Computed values

When SrTa2S5O in Cm (+2% strain along [001], no Poisson relaxation) is calculated with TASK, the calculated min. direct gap is 2.006 eV.
When CsRbPb2I6 in Pmn21 is calculated with r²SCAN, the electron effective mass m* is 0.55 mₑ.
We ran r²SCAN+rVV10 on LaTiAu2Zn in I-4m2 and found that its electronic density of states near the Fermi level (within about 0.2 eV) is 0.918 states/eV per atom.
We ran PET-OMat-S (machine-learned potential) on InGa3P3Sb in P3m1 (under 3 GPa pressure) and found that its frequency of the lowest Γ-point optical mode (negative values denote imaginary frequencies) is 27.28 cm^-1.
When Sn3S5Se in P3m1 (in the V3S5Se lattice) is calculated with rVV10, the calculated band gap E_g is 0.0 eV.
We ran LDA on Mg2PtPd in P4/mmm and found that its electronic density of states near the Fermi level (within about 0.2 eV) is 0.209 states/eV per atom and its mean magnitude of the group velocity on the Fermi surface is 11.39 10⁵ m/s.
When AlPO4 (aluminium phosphate) in P21 (-1.2% (001) biaxial strain) is calculated with optB88-vdW, the calculated min. direct gap is 5.489 eV.
We ran SCAN+rVV10 on γ-triphosphorus pentanitride (under uniaxial strain of -3% in the [100] direction) and found that its atomic volume is 9 Å³/atom. Experimentally, unstrained P3N5 (Imm2) has a volume of 9.25 Å³/atom (diffraction).
We ran PBEsol on Ga2Al3As5 in R3m and found that its frequency of the lowest Γ-point optical mode (negative values denote imaginary frequencies) is 46.57 cm^-1.
When TiW2C2 in Immm is calculated with BEEF-vdW, the electronic density of states near the Fermi level (within about 0.2 eV) is 0.424 states/eV per atom.
When In2BiP in P-4m2 is calculated with LDA, the atomic volume is 30 Å³/atom.
When Cs3TaS2Se2 in Fmm2 is calculated with PBEsol, the static dielectric constant ε_0 is 7.